orthorhombic K3H2F in Immm
functional: r²SCAN+D3(BJ)-ATM+SOC
cell volume per atom: 20.5 Å^3/atom

WRu2Zn in Fm-3m
functional: r²SCAN+SOC
cell volume per atom: 14.0 Å^3/atom

orthorhombic WNb3C4 in Fmm2
functional: PBEsol
cell volume per atom: 11.1 Å^3/atom

2H-WS2
functional: optPBE-vdW
cell volume per atom: 18.9 Å^3/atom
experiment: volume = 17.68 Å³/atom (diffraction)

triclinic CaGe2O5
functional: r2SCAN
cell volume per atom: 11.4 Å^3/atom
experiment: volume = 11.35 Å³/atom (diffraction)

monoclinic ScGa4YN6 in C2/m
functional: HSE06
cell volume per atom: 10.6 Å^3/atom

orthorhombic FeRuSi in Cmcm
functional: PBEsol
cell volume per atom: 12.0 Å^3/atom

FeGe in Pm-3m
functional: r2SCAN
cell volume per atom: 11.7 Å^3/atom
experiment: FeGe (P213): volume = 12.89 Å³/atom (diffraction)